Calculated properties

- Au1 Co1 F6 (#2): r²SCAN+rVV10 theoretical bandgap 1.20 eV
- Al4 Cu1 Ni5 (#123), (110) slab, 8.1 Å slab: DFT-PBEsol theoretical bandgap 0.00 eV
- In2 Se4 Zn1 (#156): HSE06+D3(BJ) theoretical bandgap 0.75 eV [lab value: In2 Se4 Zn1 (I-4): band gap 1.82 eV]
- Ge1 Mn3 Nb2 (#194): DFT (LDA) theoretical bandgap 0.00 eV
- Cd3 S2 Te1 (#156), (112̄0) slab, 6.4 Å slab: DFT-PBEsol theoretical bandgap 1.59 eV
- Ag1 Au1 Ca2 Pb4 (#115): HISS theoretical bandgap 0.00 eV
- Cd4S3Se (C2/m): DFT-HSE06 theoretical bandgap 0.78 eV
- Ce1 Ir2 Sn2 (#129), (100) slab, 8.8 Å slab: DFT-r2SCAN theoretical bandgap 0.00 eV
- clinopyroxene NaFeGe₂O₆, (001) slab, 10.5 Å slab: DFT-HSE06 (remark: not the ground state) theoretical bandgap 1.72 eV
- Be1 Ca2 N2 (#139), (100) slab, 3.5 Å slab: DFT-HSE06 theoretical bandgap 0.86 eV
- Ag1 Au5 Pd6 (#10), (001) slab, 13.7 Å slab: DFT-HSE06 theoretical bandgap 0.00 eV
- Ag2 Ge1 Sr2 (#15), (010) slab, 6.0 Å slab: rev-vdW-DF2 theoretical bandgap 0.00 eV